compound & space group & method & result & measured \\
\hline
α-NaN$_{3}$ & - & r2SCAN & calculated volume deformation potential of the minimum direct band gap -1.54 eV; K 20.3 GPa & bulk modulus 17.56 GPa (equation of state) \\
CuMnInTe3 & Cm & r2SCAN+rVV10 & calculated volume deformation potential of the minimum direct band gap -4.02 eV; relative change in magnetic moment per unit volumetric strain, (dM/M)/(dV/V) 0.18; K 48.1 GPa & - \\
CeSiO$_{4}$ & I4$_{1}$/amd, #141 & r2SCAN & calculated volume deformation potential of the minimum direct band gap -4.66 eV; K 163 GPa & bulk modulus 171 GPa (zircon, powder, 300 K, high-pressure synchrotron XRD) \\
ZrSe2 & I4/m & r2SCAN+rVV10 & calculated volume deformation potential of the minimum direct band gap 3.59 eV; K 37.5 GPa & - \\
InBiS$_{2}$ & P2$_{1}$/m, #11 & r2SCAN+rVV10 & calculated volume deformation potential of the minimum direct band gap -1.22 eV; K 34.8 GPa & - \\
ZrTlF$_{5}$ & P2$_{1}$/c, #14 & r2SCAN & calculated volume deformation potential of the minimum direct band gap 0.73 eV; K 46.1 GPa & - \\
M'-type TaYO$_{4}$ & - & r2SCAN & calculated volume deformation potential of the minimum direct band gap -1.48 eV; K 150 GPa & - \\
Cu$_{3}$YSe$_{3}$ & R$\bar{3}$, #148 & r2SCAN & calculated volume deformation potential of the minimum direct band gap -2.70 eV; K 67.2 GPa & - \\
V$_{4}$BaO$_{8}$ & C2/m, #12 & r2SCAN+U & calculated volume deformation potential of the minimum direct band gap 1.72 eV; relative change in magnetic moment per unit volumetric strain, (dM/M)/(dV/V) 0.04; K 76.2 GPa & - \\
CuCsSe$_{4}$ & P2$_{1}$2$_{1}$2$_{1}$, #19 & r2SCAN+rVV10 & calculated volume deformation potential of the minimum direct band gap 0.47 eV; K 17.5 GPa & - \\
SrCa$_{2}$Te$_{3}$O$_{9}$ & P2$_{1}$, #4 & r2SCAN & calculated volume deformation potential of the minimum direct band gap 6.06 eV; K 25.4 GPa & - \\
Ba2NiWO6 & Fm-3m & r2SCAN+U & calculated volume deformation potential of the minimum direct band gap -2.27 eV; relative change in magnetic moment per unit volumetric strain, (dM/M)/(dV/V) -0.03; K 145 GPa & - \\